Simulation summary

β-GaSe
functional: r2SCAN+D3(BJ)
computed largest eigenvalue gap in the neighborhood of the Fermi level: 1.041 eV
computed ε(lowest unoccupied) − ε(highest occupied): 1.041 eV
experiment: band gap = 1.98 eV (295 K, optical absorption)

CdSnWO6 [P42nm], neutral O vacancy (3-fold site), 36-atom cell
functional: HISS
computed largest eigenvalue gap in the neighborhood of the Fermi level: 2.380 eV
computed ε(lowest unoccupied) − ε(highest occupied): 2.380 eV